Computed values

## MnO3Zn in R32, #155
HSE06 results
highest spin magnetic moment among all atomic sites: 2.572 μ_B

## alpha-PbO in P4/nmm, sheet, 1 layer
RPBE results
VBM depth below vacuum: 4.2 eV

## NNb, (11-20) slab, roughly 7 Å in thickness, outermost Nb sites occupied by V
optB86b-vdW results
density of states within about 0.2 eV of the Fermi energy: 0.469 states/eV per atom
spin polarization ratio near the Fermi energy: 9.74 %
highest spin magnetic moment among all atomic sites: 1.133 μ_B

## CNTi2 in Pmmn, #59, S_N defect, on 1 of 8 sublattice sites
PBEsol results
density of states within about 0.4 eV of the Fermi energy: 0.311 states/eV per atom

## O4TiZr in P2/c, #13, (001)-oriented surface, 5.1 Å thin film
PBEsol results
VBM depth below vacuum: 6.0 eV

## Ba2O9SrTi3 in Cmmm, #65
PBEsol results
volume: 12 Å^3/atom

## GeN8Si5 in I-4, #82, Ga_Si defect (site 2 of 2), on 1 of 10 sublattice sites
MACE-MPA-0 (machine-learned potential) results
energy of substitution: 2.2 eV

## K2MoO4 in Fd-3m, neutral Mo vacancy, 28-atom cell
r2SCAN results
net spin magnetization integrated over the cell: 6.001 μ_B
highest spin magnetic moment among all atomic sites: 1.271 μ_B

## GeN4Si2 in Imma, #74, O_N defect (next to 1 Ge and 3 Si), on 1 of 16 sublattice sites
PBE+D3 results
remark: doubtful: it includes the strain energy of another functional's geometry
energy of substitution: -0.7 eV

## Ir2Al9 in P21/c, (001) surface, 13.1 Å film
PBE results
average nearest-neighbor distance ⟨d_NN⟩: 2.515 Å
extent of the slab's atomic coordinates along the surface normal: 12.60 Å
shortest interatomic distance: 2.430 Å

## orthorhombic H2Yb, (110)-oriented surface, 8.9 Å thin film
PBEsol results
remark: 4f levels left out
conduction band minimum below the vacuum level: 2.0 eV

## HfO6RuSr2 in I4/m, #87
PBEsol results
remark: doubtful: it includes the strain energy of another functional's geometry
formation energy from the elements: -2.8 eV/atom

## Hf3O8Zr in I-42m, #121
PBEsol results
density: 9.543 g/cm3
average nearest-neighbor distance ⟨d_NN⟩: 2.069 Å
average distance between Zr and its 4 nearest neighbours: 2.070 Å

## CuF4Na2 in P2_1/c, #14
PBEsol results
volume: 12 Å^3/atom
measured: volume 12.26 Å³/atom (diffraction)

## 3R-NbS2, freestanding sheet, N = 2 layers
PBE+D3(BJ) results
work function: 6.1 eV

## Au
RPBE results
volume: 19 Å^3/atom
measured: volume 16.96 Å³/atom (diffraction)

## Ag2GaLi in Fm-3m, #225, Pd_Ag defect, on 1 of 16 sublattice sites
LDA results
density of states within about 0.4 eV of the Fermi energy: 0.272 states/eV per atom

## HgZn2S3 in P63mc, neutral Zn vacancy (site 1 of 2), 36-atom cell
LDA results
remark: doubtful
net spin magnetization integrated over the cell: 0.469 μ_B
highest spin magnetic moment among all atomic sites: 0.092 μ_B

## Al3InO6 in R3, #146, Zr_Al defect (site 1 of 3), on 1 of 12 sublattice sites
LDA results
remark: doubtful: it includes the strain energy of another functional's geometry
energy of substitution: 1.1 eV

## MoO6W in Pmc2_1, #26, freestanding sheet, N = 2 layers
HSE06@PBE results
calculated direct band gap: 3.317 eV

## Cu2Sb-type MnAlGe in P4/nmm, (100) surface, 7.8 Å film
vdW-DF2 results
work function: 4.5 eV

## rock-salt OZn in Fm-3m, #225, (001)-oriented surface, 6.4 Å thin film
MACE-MPA-0 (machine-learned potential) results
surface energy σ: 0.7 J m⁻²

## 2H-CSi, neutral Li_i defect, 36-atom simulation cell, C-rich chemical potentials
PBEsol results
defect formation energy: 2.9 eV

## AlGaN2 in P3m1, #156, neutral N_Al defect, 36-atom host supercell, chemical potentials taken from the elemental phases
PBE results
remark: doubtful: it includes the strain energy of another functional's geometry
defect formation energy: 9.2 eV

## rutile O2Ti in P4_2/mnm, #136, (100)-oriented surface, 4.6 Å thin film
r2SCAN results
remark: doubtful: it includes the strain energy of another functional's geometry
surface energy σ: 0.9 J m⁻²
measured: O2Ti (rutile, P42/mnm): mean surface energy 2.2 J/m² (anhydrous surface)

## Si8TaW3 in Cmmm, #65, (010)-oriented surface, 11.8 Å thin film
PBEsol results
surface energy σ: 2.6 J m⁻²

## PtRu5 in P-6m2, #187, neutral V_Ru defect (site 1 of 3), in-plane strain: +1.5% biaxial, plane: (0001), cell size: 24 atoms, μ_Ru at the Ru-rich limit
PET-OMat-S (machine-learned potential) results
defect formation energy: 2.2 eV

## PdNiSi2 in Pmc21, (010) surface, 11.9 Å film
PBE results
surface energy σ: 1.7 J m⁻²

## r-BN in R3m, neutral B vacancy, 32-atom cell, B-rich
rev-vdW-DF2 results
defect formation energy: 10.1 eV

## FeLiO4Ti in C2, #5, neutral O_i defect, 28-atom host supercell, chemical potentials taken from the elemental phases
PBE results
defect formation energy: 2.0 eV

## GeSn in R-3m, #166, (0001)-oriented surface, 14.3 Å thick hydrogen-passivated film
LDA results
density of states within about 0.2 eV of the Fermi energy: 0.030 states/eV per atom

## C2HfNb in P4/mmm, #123, Y_Hf defect, on 1 of 8 sublattice sites
PBEsol results
lattice parameter along the a axis: 3.216 Å
lattice constant c: 4.533 Å
average nearest-neighbor distance at the 6-coordinate dopant site: 2.331 Å
relative change in volume per atom: 1.333 %